{"compound": "RbCuF₆", "space_group": "No. 148", "method": "PBEsol+U", "remark": "doubtful", "electron effective mass [electron masses]": 4.54}
{"compound": "CaLi₄As₂", "space_group": "No. 166", "method": "LMBJ", "electron effective mass [electron masses]": 0.48}
{"compound": "Sc₂Al₃BN₆", "space_group": "No. 146", "system": "ε_biax = +1% in the (0001) plane", "method": "SOGGA", "electron effective mass [electron masses]": 1.43}
{"compound": "ordered Ag₂GeS₂Te₀.₅Se₀.₅", "space_group": "No. 8", "system": "ε_biax = +2% in the (001) plane", "method": "PBEsol", "remark": "doubtful: the gap is so narrow that the bands may be inverted", "electron effective mass [electron masses]": 0.07}
{"compound": "Li₂HgSiSe₃Te", "space_group": "No. 9", "method": "HLE16", "electron effective mass [electron masses]": 0.21}
{"compound": "NaAl₂S₃I", "space_group": "No. 8", "system": "in the AgAl₂S₃I lattice", "method": "mBJ", "electron effective mass [electron masses]": 0.51}
{"compound": "C7H3ClN2O2", "space_group": "P-1", "system": "at 6 GPa", "method": "HSE06+D3(BJ)", "electron effective mass [electron masses]": 3.17}
{"compound": "GaAlPAs", "space_group": "P3m1", "system": "-1.5% biaxial strain in the (0001) plane", "method": "BEEF-vdW", "remark": "doubtful", "electron effective mass [electron masses]": 0.10}
{"compound": "BaFeSO₆", "space_group": "No. 149", "method": "mBEEF", "remark": "doubtful", "electron effective mass [electron masses]": 2.89}
{"compound": "AlGa3TeSeS2", "space_group": "P1", "system": "P1 order with 50% unlike pairs", "method": "rev-vdW-DF2", "remark": "doubtful: it relaxed to a cell whose proportions differ from the given one's by over 8%", "electron effective mass [electron masses]": 0.19}
{"compound": "ordered MgSn₀.₅Si₀.₅N₂", "space_group": "No. 39", "method": "AK13", "electron effective mass [electron masses]": 0.35}
{"compound": "B-Nb2O5", "space_group": "C2/c", "experiment": "Nb2O5 (phase not stated): electron mass 3 m_e (density-of-states)", "method": "PBEsol", "electron effective mass [electron masses]": 1.22}
{"compound": "C₆H₉N₃S₂", "space_group": "No. 4", "system": "ε_biax = -1.2% in the (001) plane", "method": "LDA", "electron effective mass [electron masses]": 2.69}
{"compound": "carbon dioxide-III", "system": "under 1 GPa", "method": "r2SCAN+D3(BJ)", "electron effective mass [electron masses]": 0.72}
{"compound": "RbKCdTe", "space_group": "No. 216", "method": "HSE06", "electron effective mass [electron masses]": 0.35}
{"compound": "C₁₂H₈AuN₅O₃", "space_group": "No. 5", "method": "r2SCAN+D3(BJ)", "electron effective mass [electron masses]": 3.91}
{"compound": "ordered Mg₀.₅Cd₀.₅InCl₃", "space_group": "No. 146", "method": "HLE16", "electron effective mass [electron masses]": 0.60}
{"compound": "Al2In4SbPAs4", "space_group": "Cm", "method": "PBEsol+D3(BJ)", "electron effective mass [electron masses]": 0.03}
{"compound": "CsTaAs₂O₈", "space_group": "No. 12", "system": "ε_biax = -0.5% in the (010) plane", "method": "PBEsol", "electron effective mass [electron masses]": 0.96}
{"compound": "HfZr₂S₃Se₃", "space_group": "No. 8", "system": "ε_biax = -0.8% in the (001) plane", "method": "r2SCAN+rVV10", "remark": "doubtful", "electron effective mass [electron masses]": 0.57}
{"compound": "Y2SiWO8", "space_group": "I-4", "method": "MGGAC", "electron effective mass [electron masses]": 2.34}
{"compound": "bismuth oxide", "space_group": "No. 114", "system": "ε_biax = +0.5% in the (001) plane", "method": "r2SCAN", "electron effective mass [electron masses]": 0.35}
{"compound": "Na2TlNbO4", "space_group": "I-42m", "system": "+1% biaxial strain in the (110) plane", "method": "PBEsol", "electron effective mass [electron masses]": 0.65}
{"compound": "spinel cadmium indate", "system": "under 4 GPa", "method": "optB88-vdW", "electron effective mass [electron masses]": 0.17}
{"compound": "Na₂H₄InO₄Br", "space_group": "No. 129", "method": "LDA", "electron effective mass [electron masses]": 0.41}
{"compound": "cubic strontium titanate", "system": "under +3% shear between [001] and [110]", "experiment": "SrTiO3 (Pm-3m): electron mass 1.8 mₑ (roughly, a density-of-states mass, at light doping, below 9 K, from the electronic specific heat, on Nb-doped single crystals)", "method": "OFR2", "electron effective mass [electron masses]": 0.57}
{"compound": "AgAuCaO₂", "space_group": "No. 15", "method": "r2SCAN", "electron effective mass [electron masses]": 0.98}
{"compound": "zirconium molybdate", "space_group": "No. 164", "method": "LDA", "electron effective mass [electron masses]": 0.82}
{"compound": "ε-tellurium tetraiodide", "system": "uniaxial strain ε = +0.75% along [001]", "method": "rev-vdW-DF2", "electron effective mass [electron masses]": 1.06}
{"compound": "SrBi₂SnO₆", "space_group": "No. 146", "system": "ε_biax = -1.6% in the (101̄0) plane", "method": "r2SCAN", "electron effective mass [electron masses]": 1.01}
{"compound": "NaLiZnO₂", "space_group": "No. 156", "system": "uniaxial strain ε = -2.4% along [0001]", "method": "TASK", "electron effective mass [electron masses]": 0.38}
{"compound": "CuAgC₄N₆", "space_group": "No. 38", "system": "ε_biax = +1% in the (001) plane", "method": "r2SCAN", "electron effective mass [electron masses]": 0.41}